Simulation summary

crystal & space group & case & functional & result & experiment \\
\hline
SiP (silicon phosphide) & P$\bar{3}$m1, no. 164 & +2% biaxial strain in the (0001) plane, other dimensions held & revM06 & computed band gap 2.27 eV & unstrained SiP (Cmc21): band gap 1.71 eV \\
Sc2GaN3 & I4/mmm & - & DD-RSH-CAM & computed smallest direct gap 1.848 eV & - \\